L12 Pt3Ti (Pm-3m)
functional: PBEsol+DMFT
long-time d-shell moment in the paramagnet (maximum over sites): 0.090 μB
highest instantaneous on-site magnetic moment of the d electrons: 1.554 μB
quasi-particle mass in units of the bare band mass: 1.075

Cd7S4Te3 (R3m)
functional: PET-OMat-S (machine-learned potential)
Hill shear modulus: 15.07 GPa
VRH-averaged elastic modulus E: 40.42 GPa
C11: 65.72 GPa
C12: 30.69 GPa
C13: 29.02 GPa
C33: 73.75 GPa

NiAs-type CuSn, +1.2% biaxial strain in the (10-10) plane
functional: PBEsol
calculated electronic band gap: 0.00 eV

In7P2As2Sb3 (R3m), +2.4% uniaxial strain along [0001]
functional: PET-OMat-S (machine-learned potential)
total energy per atom referenced to zero strain: 4.031 meV per atom
uniaxial stress σ (positive in tension): 1.696 GPa

PtHgS2 (P3m1)
functional: PBEsol
heat of formation: -0.28 eV per atom

Ca3PBrI2 (Pm)
functional: PBEsol
remark: doubtful: it relaxed to a cell whose proportions differ from the given one's by over 8%; without LO-TO splitting
highest phonon wavenumber at q = 0 (without LO–TO splitting): 287 cm-1

Pd9AlIn2 (Immm), +1.6% biaxial strain in the (001) plane
functional: PET-MAD-S 1.6 (machine-learned potential)
average volume per atom: 15.7 Å^3/atom

Ta2SiP (P4mm)
functional: r2SCAN
in-plane ρλ product: 10.59 10⁻¹⁶ Ω m²
ρλ product along [001]: 31.96 10⁻¹⁶ Ω m²

ZnMgCd4Se5Te (Cm), -3% biaxial strain in the (001) plane
functional: PBEsol
remark: without LO-TO splitting
highest phonon wavenumber at q = 0 (without LO–TO splitting): 311 cm-1

PtHf2Se6 (R-3), on the lattice of Hf2ZrSe6
functional: r²SCAN+D3(BJ)
remark: without LO-TO splitting
highest phonon wavenumber at q = 0 (without LO–TO splitting): 214 cm-1

Sr2Si2AsP3 (C2)
functional: PBEsol
remark: doubtful
conduction-band effective mass: 0.48 m_0

HgPd2Zr (Fmmm)
functional: r2SCAN
average volume per atom: 17.5 Å^3/atom

vulcanite cupric telluride (Pmmn), +1.5% biaxial strain in the (001) plane
functional: r²SCAN+D3(BJ)
unit-cell edge length a: 3.253 Å
cell length b: 4.034 Å
unit cell dimension c: 6.939 Å
mass per unit volume: 6.973 g/cm3
mean nearest-neighbor separation: 2.591 Å
shortest Te nearest-neighbour distance: 2.591 Å
observed: CuTe (Pmmn): a = 3.15 Å (powder X-ray diffraction, on the paper's own axes); unstrained CuTe (orthorhombic, Pmmn): density 7.09 g/cm³ (298 K)

Pt2Ti2GeSi (R3m), -3% biaxial strain in the (0001) plane, other dimensions held
functional: SCAN
calculated minimum vertical band gap: 1.464 eV

Ga5InP4As2 (P1)
functional: r2SCAN
heat of formation: -0.47 eV per atom

CdSiS3 (R-3)
functional: vdW-DF-C09
frequency of the lowest Γ-point optical mode (negative values denote imaginary frequencies): 55.56 cm-1

CSi2 (I4_1/amd)
functional: PBEsol
calculated electronic band gap: 0.00 eV

Zr2TaAuN (P4/mmm)
functional: AM05
average volume per atom: 16.4 Å^3/atom

Cd2ZnBe3S4Se2 (P1)
functional: PBEsol
conduction-band effective mass: 0.25 m_0

Nb4Ti (Fmmm)
functional: r2SCAN
unit-cell edge length a: 3.301 Å
cell length b: 4.566 Å
unit cell dimension c: 23.62 Å
mass per unit volume: 7.825 g/cm3
mean nearest-neighbor separation: 2.817 Å
average nearest-neighbor distance around Ti (CN = 8): 2.832 Å

Nb2S (P4/nmm)
functional: r²SCAN+D3(BJ)
frequency of the lowest Γ-point optical mode (negative values denote imaginary frequencies): 77.39 cm-1

Bi2Au3Rb2Cs (R-3m)
functional: r2SCAN
average volume per atom: 35.5 Å^3/atom

GeSnO4 (Cc)
functional: r²SCAN+D3(BJ)
frequency of the lowest Γ-point optical mode (negative values denote imaginary frequencies): 15.84 cm-1
mean high-frequency relative permittivity: 2.778
n_avg (long-wavelength limit, mean over directions): 1.667

Ga2InBaGe (Imm2)
functional: r2SCAN
average volume per atom: 24.7 Å^3/atom